Computed values

Formula  Space group  System  experiment  Functional  Remark  Result
Sr2Pd3ZnGe4  #115  -0.5% axial strain in the [001] direction  -  PET-OMat-S (machine-learned potential)  -  cell volume per atom 20.4 A^3/atom
ordered Cs0.5Rb0.5NaCdO2  #5  +2.4% (001) biaxial strain  -  r2SCAN  -  calculated electronic band gap 1.75 eV
Ga3B5N6Sb2  #6  -  -  rev-vdW-DF2  -  cell volume per atom 13.4 A^3/atom
neptunium triiodide  #176  -  -  PBEsol+U  not the ground state  total magnetic moment per atom 1.00 μB per atom
ordered Ta0.5Nb0.5PtSe3Te  #156  -  -  HSE06  doubtful: it includes the strain energy of another functional's geometry  enthalpy of formation -0.57 eV/atom
Ti4SnC2Se  #187  -  -  r2SCAN  -  density of electronic states g(E) within roughly 0.2 eV on either side of the Fermi level 0.432 states/eV per atom
HfAu5Zn4  #123  +1% (001) biaxial strain  -  r2SCAN  doubtful  E_strain 1.117 meV/atom
Li2AgF3  P-3m1  at 1.5 GPa  -  r2SCAN  doubtful  orientationally averaged effective hole mass (harmonic average) 2.901 m₀
Ca3ZnO  Pm-3m  -1% biaxial strain in the (110) plane  -  r2SCAN  -  cell volume per atom 21.9 A^3/atom
YIn2Hf3C5N  P1  -  -  PET-OMAD-S (machine-learned potential)  -  Voigt–Reuss–Hill shear modulus 92.37 GPa; E_VRH 233.6 GPa; Poisson's ratio (Hill) 0.265; polycrystalline longitudinal elastic wave velocity vl 5.443 km s⁻¹; shear sound speed (polycrystalline) 3.080 km s⁻¹; elastic Debye temperature θD 431.6 K
FePbGe  #127  -  -  MS-PBEl  -  density of electronic states g(E) within roughly 0.4 eV on either side of the Fermi level 0.523 states/eV per atom; spin polarization around the Fermi energy -11.90 %; maximum spin magnetic moment on a single atom 2.501 μ_B
Cr2Cu5Ni  #139  -  -  r2SCAN+rVV10  -  total magnetic moment per atom 1.11 μB per atom
BaMgAg2As2O8  #147  at the lattice parameters of BaMgAg2V2O8  -  r2SCAN  -  electron effective mass 0.36 m₀
WCu2Zn  #123  -  -  PBEsol  -  cell volume per atom 12.9 A^3/atom
LuGa2Al4P7  #44  -  -  PET-OMAD-S (machine-learned potential)  -  lowest optical-branch frequency at the BZ center (negative for an imaginary mode) -27.57 1/cm
CdPb4S5  #139  +1% axial strain in the [100] direction  -  evGW@r2SCAN  -  calculated Eg^dir 1.343 eV
CaPuO4  R-3m  -  -  PET-OMat-S (machine-learned potential)  -  lowest optical-branch frequency at the BZ center (negative for an imaginary mode) 161.0 1/cm
AuPF6  #15  -  -  HSE06  doubtful: it includes the strain energy of another functional's geometry  total energy with respect to the Fm-3m structure -20.50 meV/atom
Sc6ZnTe2  #189  -  -  PET-OMat-S (machine-learned potential)  without LO-TO splitting  highest optical phonon frequency at Γ 224 1/cm
YSeH  #187  -  -  SCAN  -  enthalpy of formation -1.66 eV/atom
CaSiSe3  Pm-3m  -  -  GAM  -  enthalpy of formation -0.24 eV/atom
ZrMo5  #65  -  -  r2SCAN  -  compression modulus 230 GPa
Ni3Sb  #221  -  Ni3Sb (Pmmn): volume = 13.02 Å³/atom (diffraction)  MS-PBEl  -  cell volume per atom 12.6 A^3/atom
TiFeGe  #194  -  -  MACE-MPA-0 (machine-learned potential)  -  elastic constant C44 35.22 GPa; Poisson's ratio (Hill) 0.351; polycrystalline longitudinal elastic wave velocity vl 5.609 km s⁻¹; shear sound speed (polycrystalline) 2.689 km s⁻¹; elastic Debye temperature θD 375.8 K
CoV  Pm-3m  -  -  HSE06  -  calculated electronic band gap 0.00 eV
LaAgSeSO8  P3m1  +1.2% biaxial strain in the (0001) plane  -  HSE06  -  calculated electronic band gap 4.83 eV
Sn4CdTe5  #79  -  -  PET-OMAD-S (machine-learned potential)  -  compression modulus 42 GPa
K2NiF4-type calcium orthogermanate  -  -  -  HSE06+BSE  -  refractive index at 589 nm including excitonic effects 1.951
RbSmO2  #166  +0.75% axial strain in the [0001] direction  -  MACE-MPA-0 (machine-learned potential)  -  E_strain 0.351 meV/atom; longitudinal stress in uniaxial tension (+) or compression (−) 0.803 GPa
Ag9Cu  #12  -  -  PET-OMat-S (machine-learned potential)  -  enthalpy of formation 0.03 eV/atom
Zn3CdPb4As6Sb2  P1  -  -  r2SCAN  -  cell volume per atom 29.0 A^3/atom
NpGa3  #123  +1.5% axial strain in the [110] direction  unstrained NpGa3 (Pm-3m): ordered moment = 1.5 μB (for Np, Mössbauer spectroscopy)  HSEsol  not the ground state  density of electronic states g(E) within roughly 0.4 eV on either side of the Fermi level 0.342 states/eV per atom; maximum spin magnetic moment on a single atom 3.511 μ_B